With r2SCAN on HSE06 geometries, we obtain for Ni on Ti's site in rutile TiO2 in P42/mnm (charge -2, spin 1, about D2h symmetry, nucleus: O with 2 Ti at 1.87 Å and 1 Ni at 2.04 Å, 2.04 Å from the atom with the most spin, mean of 2 alike) (remark: in a test radical the isotropic part was over 25% off the all-electron value) an isotropic ¹⁷O hyperfine coupling a of -22.8 MHz and an axial ¹⁷O hyperfine coupling b (A∥ = a + 2b) of -2.52 MHz.
Calculations on HfO2:Ti (Pca2₁, Ti on 6.25% of cation sites) ((001) film at +2% biaxial strain, one quasi-random Hf30Ti2O64 cell, uniform polarization reversal with the polar and spacer layers swapping roles) with r2SCAN+rVV10 (remark: not checked against measurements) yield an energy of the reversed state relative to the start, with the dopants left in place of 0.0 meV per formula unit and a spontaneous polarization (half the charge switched along c) of 43.4 μC/cm².
With GGA-PBEsol, we obtain for a supported Zn_4 cluster on the θ-TaN(0001) surface with a complete NH layer in the next N positions (lowest heaped or upright form) (remark: an idealized termination) a shortest Zn-Zn distance within the cluster of 2.56 Å, a shortest distance to a surface N atom of 2.11 Å, a net Bader charge on the cluster of 0.37 e, a net Hirshfeld spin moment on the cluster of 0.0 μB and an adhesion energy against the free cluster frozen in this shape (positive if bound) of 0.52 eV.
With LAK on r2SCAN geometries, we obtain for an O atom (bonded to 1 In and 2 Ga; 3.29 Å from the defect) at an O vacancy (charge 0; the missing O was bonded to 1 In and 2 Ga; nearest metals In at 1.5 Å, Ga at 1.8 Å, Ga at 2.5 Å, Ga at 3.0 Å and Ga at 3.6 Å) in a-InGaO (In:Ga = 1:1) (remark: such values missed their lab check; a learned potential made the glass) a quadrupole coupling C_Q of ¹⁷O of 5.69 MHz.
Calculations on the V_Co–H complex in CoSi2 in Fm-3m, No. 225 (H next to 2 Si) with PBEsol on rescaled r2SCAN geometries (remark: not checked against measurements) yield a binding energy of interstitial H to the vacancy (positive if they attract, without zero-point energy) of 0.31 eV and a binding energy of interstitial H to the vacancy (positive if they attract, with zero-point energy from r2SCAN) of 0.35 eV.
With HSE, we obtain for an Al-vacancy defect near the interface of pseudomorphically strained Al0.25Ga0.75N on GaN(0001) (3.5 Å into the Al0.25Ga0.75N from interface 2, the N face, (000-1), of GaN against Al0.25Ga0.75N, at a site bonded to 4 N) (remark: one site in one model; the defect moves or rebonds away from this site; this method missed its lab check) an isotropic N-14 hyperfine coupling of the atom with the most spin (charge state +4) of 33.7 MHz.
Calculations on the surface reaction CH3CH2I_ads → C2H5_ads + I_ads on Ir(111) with 4.8 × 10¹⁴ cm⁻² of preadsorbed I (1.03 nm² cell) with optB88-vdW//rev-vdW-DF2 (remark: the same calculation in rev-vdW-DF2 missed its lab check on clean surfaces' barriers; further bonds break past the saddle) yield an activation barrier from the adsorbed reactant of 0.36 eV, a reverse activation barrier from the separately adsorbed products of 0.97 eV and an energy of the transition state less that on the clean surface, both relative to the gas of 0.58 eV.
Calculations on polar orthorhombic (Pca21) HfO2 with La on 6.25% of the cation sites and compensating vacancies on 1.56% of the O sites ((001) film at -2% biaxial strain, one quasi-random Hf30La2O63 cell, lowest unconstrained path found for polarization reversal in 32 formula units) with r2SCAN+rVV10 (remark: not checked against measurements) yield a switching barrier of 31.2 meV per formula unit.
With r2SCAN+rVV10, we obtain for Ge-doped layered hexagonal ZnO with charge-compensating cation vacancies (Ge on 2.08%, vacancies on 2.08% of cation sites), layers held flat (stress-free, one quasi-random Zn46GeO48 cell) a mean Bader charge of Zn of 1.31 e, a mean Bader charge of Ge of 2.45 e and a mean Bader charge of O of -1.31 e.
Calculations on substitutional Rh on the Al site in ordered In0.25Al0.75As in P-43m, No. 215 (an ordered alloy) with r²SCAN yield a Bader charge of the Rh atom (defect charge +2) of -0.02 e and a Bader charge of the Rh atom (defect charge -2) of -0.11 e.
With r2SCAN+rVV10, we obtain for a ferroelectric Pca2_1 ZrO2(001) film sandwiched between Ti-terminated TiN(111) electrodes under short-circuit conditions (8 cation planes thick, rock-salt TiN strained to fit the film, abrupt single-domain model, polarization counted from cubic fluorite, with 1/2 O removed and 1/2 N added for each outermost cation at its top interface, polarized away from the top interface) (remark: not checked against measurements; a band edge is near the Fermi level in r2SCAN+rVV10, so carriers may spill into the film; electrons in the film probably pin an interface's barrier; a band edge is near the Fermi level in r2SCAN+rVV10, so carriers may spill into the film in the reference capacitor; electrons in the film probably pin an interface's barrier in the reference capacitor) a shift of the top interface's electron barrier from the stoichiometric interface's of 0.13 eV.
With HSE06 on r2SCAN+rVV10 geometries, we obtain for a freestanding (100)-oriented antipolar Pbca Hf0.5Zr0.5O2 thin film with a thickness of 6 cation layers (indexed on a 10.0 × 5.2 × 5.1 Å cell, Hf and Zr in alternate planes, with 1 HCl taken up on each face per 27 Å² cell) (remark: not checked against measurements) a surface energy (mean of both faces, relative to the crystal and free HCl at 0 K) of 0.72 J/m2, an energy relative to the bulk monoclinic (P21/c) phase and free HCl at 0 K of 253.5 meV per cation and an energy of the crystal that it was cut from relative to the bulk monoclinic (P21/c) phase of 55.4 meV per cation.
With HSE, we obtain for substitutional Hg in α-Ge (in its lowest form at each charge) a transition level above the valence band top at a hydrostatic volume change of -1.5% (-1/-2) of 0.324 eV, a transition level above the valence band top at a hydrostatic volume change of +1.5% (-1/-2) of 0.302 eV, a transition level above the valence band top at -2% biaxial strain in the (001) plane in the most favourable orientation (-1/-2) of 0.300 eV, a transition level above the valence band top at +2% biaxial strain in the (001) plane in the most favourable orientation (-1/-2) of 0.202 eV, a transition level above the valence band top at -1% strain under uniaxial stress along [110] in the most favourable orientation (-1/-2) of 0.300 eV and a transition level above the valence band top at +1% strain under uniaxial stress along [110] in the most favourable orientation (-1/-2) of 0.289 eV.
With HSE, we obtain for interstitial H near the interface of SiO2 on relaxed Si0.25Ge0.75(001) (8.6 Å into the Si0.25Ge0.75 from interface 1, bonded to 1 Ge + 1 Si at charge +1, bonded to 1 Si at charge -1) (remark: one site in one model) a net spin moment (charge state 0) of 1 μB, a length of the H atom's shortest bond, to Si (charge state 0) of 1.608 Å, an intrinsic atomic orbital (IAO) charge of the H atom (charge state 0) of -0.09 e and a largest Hirshfeld spin of one atom, on Ge (charge state 0) of 0.24 μB.
With HSE, we obtain for a Be–Ti defect pair (Be_Si–Ti_Si) in 4H-SiC (4H polytype, charge -1, spin 1/2, on the hexagonal site of Si and the quasi-cubic site of Si, about C1 symmetry, nucleus: Be with 3 C at 1.82 to 1.84 Å, part of the defect, 2.25 Å from the atom with the most spin) an isotropic ⁹Be hyperfine coupling a of 3.51 MHz, an axial ⁹Be hyperfine coupling b (A∥ = a + 2b) of -1.52 MHz, a quadrupole coupling eQVzz/h of ⁹Be of 1.61 MHz, a field-gradient asymmetry η of 0.11, a net spin on the atom (in its Voronoi cell) of 0.055 electrons and a net s spin on the atom (in its PAW sphere) of -0.002 electrons.
With rev-vdW-DF2, we obtain for the band of the antisymmetric N-C stretch of CH3 bonded to N (mixed with the rock of CH3 bonded to N; one mode per cell) at the reacting site after the step SiMe3(NMe2) → SiMe3* + NMe2* on bare α-quartz SiO2(0001) surface, dangling bonds closed by siloxane bridges (1.4 nm² cell) (remark: such values missed their lab check in r2SCAN+rVV10; the product may have lower forms) a harmonic wavenumber of 1162 cm-1.
With r²SCAN, we obtain for an In atom (bonded to 6 O; 3.91 Å from the defect) at interstitial H (charge -1; as H on metal; nearest metals Zn at 1.7 Å, Zn at 1.7 Å, Zn at 2.9 Å, Zn at 3.1 Å and Zn at 3.2 Å) in a-InZnO (In:Zn = 1:5) (remark: such values missed their lab check, which had only other elements; a learned potential made the glass; usually not the lowest form at this charge) a quadrupole coupling C_Q of ¹¹⁵In of 141 MHz and a field-gradient asymmetry η of 0.59.
Calculations on the reaction of Hf(CH3O)4 with HI to form Hf(CH3O)3I and CH3OH in the gas phase with transition-state theory with Eckart tunneling on PW6B95-D3(BJ)//ωB97X-D3(BJ) (remark: the same calculation in ωB97M-V missed its lab check on rates; overstated, as the saddle lies below the reactants) yield a log10 of the rate constant in cm³ molecule⁻¹ s⁻¹ (100 °C, high-pressure limit) of -12.1, a log10 of the rate constant in cm³ molecule⁻¹ s⁻¹ (200 °C, high-pressure limit) of -12.4, a log10 of the rate constant in cm³ molecule⁻¹ s⁻¹ (300 °C, high-pressure limit) of -12.5 and a log10 of the rate constant in cm³ molecule⁻¹ s⁻¹ (400 °C, high-pressure limit) of -12.5.
Calculations on the second transition state in the aqueous cleavage of the B-O bond of BF2-OSi(OH)3 (a cluster model of borosilicate glass) by water (helped by NH3) (3 further explicit waters, etchant at 1 mol/L, associative path; at this point: H transfer) with B3LYP-D4/C-PCM yield a B-O distance (bond to the leaving group) of 1.483 Å and a magnitude of the imaginary frequency of 446 cm-1.
With ωB97M-V//ωB97X-D3(BJ) (ωB97X-V for some structures), we obtain for the prereaction adduct in the vapor-phase silylation ReCl5 + SiH2Cl2 → Re(SiHCl2)Cl4 + HCl (triplet) (remark: not checked against measurements; strong spin-orbit coupling is left out) an enthalpy at 298 K relative to the separated reactants of -13.3 kJ/mol.
With LAK on r2SCAN geometries, we obtain for an In atom (bonded to 5 O; 3.75 Å from the defect) at an O vacancy holding one H (charge +1; as H on metal; the missing O was bonded to 4 In; nearest metals In at 2.0 Å, In at 2.1 Å, In at 2.2 Å, In at 2.9 Å and In at 3.5 Å) in amorphous In2O3 (remark: such values missed their lab check, which had only other elements; a learned potential made the glass) a quadrupole coupling C_Q of ¹¹⁵In of 108 MHz.
Calculations on tetragonal (P42/nmc) HfO2 with Ba on 6.25% of the cation sites and compensating vacancies on 3.12% of the O sites (clamped to the polar phase's (001) plane at +2% biaxial strain, in its own lowest orientation, one quasi-random Hf30Ba2O62 cell) with HSE06 on r2SCAN+rVV10 geometries (remark: not checked against measurements; the tetragonal cell is distorted, and is tetragonal only on average) yield a highest filled level relative to the polar Pca21 film's (aligned at the anions) of -0.09 eV and a lowest empty level relative to the polar Pca21 film's (aligned at the anions) of 0.41 eV.
With r²SCAN, we obtain for an In atom (bonded to 6 O; 3.57 Å from the defect) at an O vacancy (charge 0; the missing O was bonded to 2 In and 2 Zn; nearest metals In at 1.4 Å, Zn at 1.7 Å, In at 2.6 Å, Zn at 2.7 Å and Zn at 3.0 Å) in a-InZnO (In:Zn = 1:1) (remark: not checked against measurements; a learned potential made the glass; it may ionize in a larger cell; with the core hole its sign may differ) an initial-state In 1s binding-energy shift (relative to its element's mean in the defect-free film) of 0.04 eV and an initial-state In 1s binding-energy shift (relative to the same atom without the defect) of 0.05 eV.
With r²SCAN, we obtain for CoPtO2 in R-3m, No. 166 a lattice constant a of 2.8224 Å and a lattice constant c of 17.7883 Å. In experiments on it, a = 2.823, c = 17.808 Å (delafossite, hexagonal setting, powder XRD).